First-principles data

Formula	Space group	Theory	Remark	Formation energy [eV per atom]	measured
tetragonal beryllium monosulfide (BeS)	P4<sub>2</sub>/mnm, tetragonal	TM	-	-1.05	BeS (zincblende, F-43m): formation enthalpy = -56 kcal/mol (298.15 K, solution calorimetry)
tetragonal AlInPt<sub>6</sub>	P4/mmm, tetragonal	DFT (PBEsol)	-	-0.54	-
TaWPt6	P-6m2	SCAN	-	-0.57	-
monoclinic Sn<sub>7</sub>Ge<sub>6</sub>Pb<sub>2</sub>Si	Pm, monoclinic	SevenNet-l3i5 (machine-learned potential)	-	0.09	-
tetragonal TiCu<sub>4</sub>Te<sub>4</sub>	I-42m, tetragonal	hybrid DFT (HSE06)	-	-0.44	-
MgBeGe2Sb4	I-4	hybrid DFT (HSE06)	doubtful: it includes the strain energy of another functional's geometry	-0.04	-
In2AlGaSe4	P1	BEEF-vdW	-	-0.62	-
rhombohedral tetraindium tritelluride (In<sub>4</sub>Te<sub>3</sub>)	R-3m, rhombohedral	hybrid DFT (HSE06)	-	-0.31	In4Te3 (Pnnm): formation enthalpy = -235.5 kJ/mol, or -0.3487 eV/atom (powder, 298.15 K, bomb calorimetry of the reaction with Te to InTe)
trigonal BGa<sub>3</sub>P<sub>3</sub>Sb	P3m1, trigonal	PBEsol+D3(BJ)	doubtful: it includes the strain energy of another functional's geometry	0.01	-
cubic YLaCd<sub>4</sub>	F-43m, cubic	DFT (r2SCAN)	-	-0.36	-
trigonal Zn<sub>7</sub>HgTe<sub>8</sub>	P3m1, trigonal	DFT (r2SCAN)	-	-0.51	-
tetragonal ZnLa<sub>2</sub>BaO<sub>5</sub>	I4/mcm, tetragonal	PBEsol+D3(BJ)	doubtful: it includes the strain energy of another functional's geometry	-2.98	-
KTaO3	Cmmm	MS2	doubtful: it includes the strain energy of another functional's geometry	-2.75	KTaO3 (perovskite, Pm-3m): formation enthalpy = -1408 kJ/mol (powder, calorimetry)
monoclinic HgCdC<sub>4</sub>N<sub>4</sub>Se<sub>2</sub>S<sub>2</sub>	C2, monoclinic	DFT (PBEsol)	-	0.26	-
tetragonal Al<sub>2</sub>CuAuSe<sub>4</sub>	I-4, tetragonal	r²SCAN+D3(BJ)	-	-0.63	-
tetragonal Cd<sub>4</sub>SnSe<sub>5</sub>	I-4, tetragonal	PET-OMAD-S (machine-learned potential)	-	-0.46	-
orthorhombic FeMn<sub>2</sub>Mo<sub>3</sub>W<sub>3</sub>Nb<sub>3</sub>	Imm2, orthorhombic	SevenNet-0 (machine-learned potential)	-	-0.05	-
tetragonal Au<sub>3</sub>PdTa<sub>2</sub>	P4mm, tetragonal	OFR2	-	-0.14	-
orthorhombic AlGa<sub>2</sub>InP<sub>4</sub>	Amm2, orthorhombic	r²SCAN+D3(BJ)-ATM	-	-0.51	-
Mo2RhPt	Pmmm	DFT (LDA)	doubtful: it includes the strain energy of another functional's geometry	-0.26	-
rhombohedral NiCoLa<sub>2</sub>Se<sub>6</sub>	R-3, rhombohedral	DFT (LDA)	-	-1.04	-
tetragonal Y<sub>2</sub>La<sub>3</sub>Al	P4/mmm, tetragonal	DFT (PBEsol)	-	-0.07	-
tetragonal Sn<sub>2</sub>Co<sub>2</sub>LaB	P4/mmm, tetragonal	DFT (PBEsol)	doubtful: it relaxed to a cell whose proportions differ from the given one's by over 8%	-0.34	-
Ti2V2C3N	Cmmm	DFT (r2SCAN)	-	-1.00	-
orthorhombic CuSrBaLiO<sub>4</sub>	Pmmm, orthorhombic	RPA@r²SCAN	-	-2.08	-
Ag2CdSiSe2Te2	Fmm2	DFT (r2SCAN)	-	-0.31	-
BaPdAlSi2	I4mm	mBEEF	-	-0.47	-
orthorhombic Ag<sub>2</sub>GeTe<sub>2</sub>S	Cmc2<sub>1</sub>, orthorhombic	DFT (PBEsol)	-	-0.06	-
V3Hg	Pm-3n	SevenNet-0 (machine-learned potential)	-	0.28	-
Pd2LiSn	Fm-3m	DFT (r2SCAN)	-	-0.65	-
BaCa2PSb	P4mm	vdW-DF3-opt2	-	-1.08	-
monoclinic VHfS<sub>2</sub>Se<sub>2</sub>	C2/m, monoclinic	hybrid DFT (HSE06)	doubtful: it includes the strain energy of another functional's geometry	-1.25	-